First-principles data

crystal  symmetry  system  theory  remark  result  experimental value
ZnCu₂SiSSe₃  Cm, #8  -  LDA  -  directionally averaged hole effective mass (harmonic mean) 0.258 m_e  -
CsCl-type AlRh  -  (111) in-plane biaxial strain of +2%, no out-of-plane cell relaxation  optPBE-vdW  -  density of electronic states g(E) within roughly 0.2 eV on either side of the Fermi level 0.386 states/eV per atom; average Fermi velocity 4.624 10⁵ m/s; energy relative to the unstrained structure 13.78 meV atom⁻¹; average in-plane normal stress (+ tensile, − compressive) 8.005 GPa  -
Zn₄SeS₂Te  Cm, #8  uniaxial strain ε = +2.4% along [100]  r2SCAN  -  calculated minimum vertical band gap 1.126 eV  -
AuNbTiMn  P4mm, #99  -  PET-OMat-S (machine-learned potential)  -  V/N 16.4 A^3/atom  -
ZnPt₃  P4/mmm, #123  -  LDA  -  V/N 14.1 A^3/atom  ZnPt3 (Pm-3m): volume = 14.75 Å³/atom (diffraction)
Pb3ZnS4  P4/mmm  on the lattice of Pb3SnS4  PET-OMat-S (machine-learned potential)  without LO-TO splitting  top zone-centre optical mode 299 1/cm  -
MnPb₂TeO₆  Fm3̄m, #225  in the Ba₂MnTeO₆ lattice  HSE06  -  calculated band gap 2.55 eV  -
Zn₂MgSe₃  P6₃mc, #186  -  rSCAN  -  calculated minimum vertical band gap 2.138 eV  -
Fe₄TiSc  F4̄3m, #216  -  HSE12s  doubtful  density of electronic states g(E) within roughly 0.2 eV on either side of the Fermi level 0.223 states/eV per atom; spin polarization near EF 1.09 %; largest single-site spin moment (m_max) 2.886 Bohr magnetons  -
PdAuNi2Sn8  I4/mmm  -  PBEsol  -  bulk modulus B 91 GPa  -
Pb2CdSn2S5  R-3m  -0.75% biaxial strain in the (0001) plane  r2SCANh  -  V/N 24.3 A^3/atom  -
RbScTe2  P-3m1  -  LDA  -  V/N 32.0 A^3/atom  -
PdV₆Si  Pm3̄, #200  -  PET-OMAD-S (machine-learned potential)  -  vL (polycrystal) 6.699 km/s; polycrystalline shear wave velocity 3.578 km/s; θD from elastic constants 506.9 K  -
Mn₃Mg₃Se₄Te₂  P3m1, #156  -  PET-OMat-S (machine-learned potential)  not the ground state  V/N 28.6 A^3/atom  -
Ge₃Sn₂Se₄Te  R3m, #160  -  HSE06  -  calculated band gap 0.51 eV  -
Cu2SiS3  Imm2  -  PBEsol  -  calculated band gap 0.15 eV  Cu2SiS3 (phase not stated): band gap = 2.56 eV